Computed values

formula  symmetry  theory  result  experiment
24R-SiC  -  HSE06  calculated minimum direct band gap 3.81 eV  SiC (cubic, F-43m): smallest direct gap 6.0 eV (300 K)
InS  #194  HSE06  calculated minimum direct band gap 1.69 eV; calculated band-gap energy (incl. SOC) 1.69 eV  InS (Pnnm): smallest direct gap 2.44 eV (single crystal, 300 K, optical measurements); InS (orthorhombic, Pnnm): band gap 2.11 eV (single crystal, 10 K, optical absorption)